- ordered HfS<sub>0.5</sub>Te<sub>1.5</sub> (P-3m1): r²SCAN+rVV10 volume 29 Å^3/atom
- scandium palladium antimonide (ScPd<sub>2</sub>Sb) (P6<sub>3</sub>/mmc): r²SCAN+SOC volume 19 Å^3/atom
- Ta-Pd-Pt compound Ta<sub>4</sub>Pd<sub>3</sub>Pt (Fmm2): DFT-r2SCAN volume 16 Å^3/atom
- C<sub>10</sub>H<sub>18</sub>Br<sub>2</sub>N<sub>4</sub>S<sub>2</sub>Sn (P-1), pressure: 2 GPa: r²SCAN+D3(BJ) volume 10 Å^3/atom [measured: C10H18Br2N4S2Sn (P-1) at ambient pressure: volume 11.75 Å³/atom (293 K, diffraction)]
- thallium fluoride (TlF) (Cmcm): r²SCAN+rVV10 volume 22 Å^3/atom [measured: TlF (Pma2): volume 21.63 Å³/atom (diffraction)]
- NiMnS<sub>2</sub>O<sub>8</sub> (P-3m1): MACE-MPA-0 (machine-learned potential) volume 12 Å^3/atom
- cubic TaBiBa<sub>2</sub>O<sub>6</sub>: MACE-MPA-0 (machine-learned potential) volume 16 Å^3/atom
- cubic FeCsO<sub>2</sub>: r²SCAN+rVV10 (remark: not the ground state) volume 20 Å^3/atom
- magnesium mercury zinc oxide (Mg<sub>3</sub>HgZn<sub>3</sub>O<sub>7</sub>) (R3m): DFT-PBEsol volume 13 Å^3/atom
- Ti-Mn-Ga compound TiMn<sub>2</sub>Ga<sub>5</sub> (I4/mmm): DFT-PBEsol volume 14 Å^3/atom
- SnCd<sub>2</sub>GeAs<sub>4</sub> (Ama2): DFT-PBEsol volume 27 Å^3/atom
- TiZrSe<sub>2</sub>Te<sub>2</sub> (P-3m1): rev-vdW-DF2 volume 26 Å^3/atom
- Mo-Cu compound MoCu<sub>12</sub> (Im-3): DFT-r2SCAN volume 12 Å^3/atom
- zirconium sulfide (ZrS<sub>3</sub>) (P2<sub>1</sub>/m), uniaxially strained by -0.75% along [001]: PET-OMat-S+D3(BJ) (machine-learned potential) volume 20 Å^3/atom
- Pd-Pt-Ag-Zn compound PdPtAgZn (I4/mmm): PET-OMAD-S (machine-learned potential) volume 15 Å^3/atom
- barium zirconium palladium antimonide (BaZrPd<sub>2</sub>Sb<sub>2</sub>) (P-3m1), biaxially strained by -1.5% in the (0001) plane: DFT-r2SCAN volume 25 Å^3/atom